When Sb3Ga3P2As4 in Cm is calculated with GGA-PBEsol, the cell length a is 15.24 Å, the length of lattice vector b is 3.996 Å, the c is 9.697 Å, the density ρ is 5.527 g/cc, the average nearest-neighbour interatomic distance is 2.484 Å and the lattice angle β of the conventional cell is 107.7 degrees. We ran GGA-PBE on BAlSb₂ in R3m and found that its cell length a is 4.048 Å, its c is 20.41 Å, its density ρ is 4.838 g/cc, its average nearest-neighbour interatomic distance is 2.405 Å and its shortest interatomic distance is 2.298 Å. When Sc2GaN3 in Immm is calculated with GGA-PBE, the cell length a is 3.143 Å, the length of lattice vector b is 4.515 Å, the c is 9.324 Å, the density ρ is 5.061 g/cc, the average nearest-neighbour interatomic distance is 2.193 Å and the shortest interatomic distance is 2.182 Å. We ran GGA-PBE on phosphorus substituting for silicon (PSi) (next to 3 Ge and 1 Si) in GeSi₃ in R3m (+1.5% (0001) biaxial strain ({111} of the parent cubic lattice), 1 out of 21 replaced) and found that its cell length a is 3.978 Å, its c is 18.98 Å, its mean dopant-site bond length (CN = 4) is 2.420 Å and its change in cell volume per atom is -0.549 %. When Ge₃Si in P6₃mc ((0001) biaxial strain, ε∥ = -1.6%) is calculated with GGA-PBEsol, the cell length a is 3.903 Å and the c is 13.06 Å. We ran PBE+D3(BJ) on 1T-HfSe2 in P-3m1 and found that its cell length a is 3.726 Å and its c is 6.132 Å. When it is measured, a = 3.733, c = 6.146 Å (C6). We ran PBE+D3(BJ) on HfSn3Se8 in P2/m and found that its cell length a is 6.032 Å, its length of lattice vector b is 3.803 Å, its c is 13.29 Å, its density ρ is 6.355 g/cc, its average nearest-neighbour interatomic distance is 2.705 Å and its lattice angle β of the conventional cell is 91.10 degrees. We ran PBE+D3(BJ) on Mg₃H₄Se₅ in P-3m1 and found that its cell length a is 4.064 Å and its c is 15.12 Å. We ran GGA-PBEsol on selenium substituting for tellurium (SeTe) in cubic tin telluride (1/16 substitution) and found that its cell length a is 6.272 Å, its mean dopant-site bond length (CN = 6) is 3.052 Å and its change in cell volume per atom is -0.931 %. We ran r²SCAN on tin substituting for bismuth (SnBi) (site 2 of 2) in Bi₂FeAlO₆ in R3 (1/8 substitution) (remark: not the ground state) and found that its cell length a is 5.466 Å, its c is 13.58 Å, its mean dopant-site bond length (CN = 6) is 2.166 Å and its change in cell volume per atom is -1.034 %. When indium substituting for molybdenum (InMo) (site 2 of 2) in Mo₃CrN₄ in P-6m2 (1/12 substitution) is calculated with GGA-PBE (remark: doubtful), the cell length a is 2.831 Å, the c is 11.32 Å, the mean dopant-site bond length (CN = 6) is 2.353 Å and the change in cell volume per atom is 2.220 %. When antimony substituting for molybdenum (SbMo) in NbMoCN in P3m1 (Sb doping level: 11.1%) is calculated with r²SCAN, the cell length a is 2.990 Å, the c is 5.538 Å, the mean dopant-site bond length (CN = 6) is 2.359 Å and the change in cell volume per atom is 2.350 %. We ran GGA-PBEsol on cubic strontium fluoride in Fm-3m and found that its cell length a is 5.764 Å. In the lab, SrF2 (Fm-3m) shows a = 5.8 Å. We ran GGA-PBEsol on MgZn₄SSe₄ in R3m and found that its cell length a is 3.977 Å, its c is 49.06 Å, its density ρ is 4.699 g/cc, its average nearest-neighbour interatomic distance is 2.416 Å and its shortest interatomic distance is 2.320 Å. When Mo₄SSe₃Te₄ in Pm is calculated with r2SCAN+rVV10, the cell length a is 5.902 Å, the length of lattice vector b is 3.408 Å and the c is 13.61 Å. When iodine substituting for sulfur (IS) in Hf₂SSe₃ in P3m1 (1/4 substitution) is calculated with PBE+D3(BJ), the cell length a is 3.695 Å, the c is 12.34 Å, the mean dopant-site bond length (CN = 3) is 2.940 Å and the change in cell volume per atom is 2.902 %. We ran GGA-PBE on RuPtAuCu in Pmm2 and found that its cell length a is 2.768 Å, its length of lattice vector b is 3.853 Å, its c is 5.623 Å, its density ρ is 15.42 g/cc, its average nearest-neighbour interatomic distance is 2.685 Å and its shortest interatomic distance is 2.670 Å. We ran PBE+D3(BJ) on niobium disulfide (NbS₂) in P6₃/mmc and found that its cell length a is 3.301 Å, its c is 11.51 Å, its density ρ is 4.801 g/cc, its average nearest-neighbour interatomic distance is 2.464 Å and its mean interlayer spacing ⟨d⟩ is 5.755 Å. In the lab, it shows a = 3.31, c = 11.89 Å (2H, diffraction) and a density of 4.41 g/cm³ (hexagonal). When YSc₆InN₈ in Cmmm is calculated with GGA-PBE, the cell length a is 6.483 Å, the length of lattice vector b is 9.209 Å and the c is 6.486 Å. We ran r²SCAN on La₃Sc in Imm2 and found that its cell length a is 3.725 Å, its length of lattice vector b is 11.76 Å and its c is 6.278 Å. When ScGeSbTe₄ in R3m is calculated with rev-vdW-DF2, the cell length a is 4.189 Å, the c is 41.15 Å, the density ρ is 5.974 g/cc, the average nearest-neighbour interatomic distance is 2.931 Å and the mean interlayer spacing ⟨d⟩ is 13.72 Å. When germanium substituting for aluminum (GeAl) in aluminum antimonide (AlSb) in P3m1 (1/18 substitution) is calculated with GGA-PBEsol, the cell length a is 4.359 Å, the c is 7.150 Å, the mean dopant-site bond length (CN = 4) is 2.717 Å and the change in cell volume per atom is 0.307 %. When galena (lead sulfide) is calculated with GGA-PBEsol, the cell length a is 5.902 Å. Experiment gives it a = 5.93 Å (powder X-ray diffraction). We ran r²SCAN on gallium substituting for carbon (GaC) (2-fold site) in rhombohedral boron carbide in R-3m (1/12 substitution) and found that its cell length a is 5.631 Å, its c is 12.25 Å, its mean dopant-site bond length (CN = 2) is 1.822 Å and its change in cell volume per atom is 1.369 %.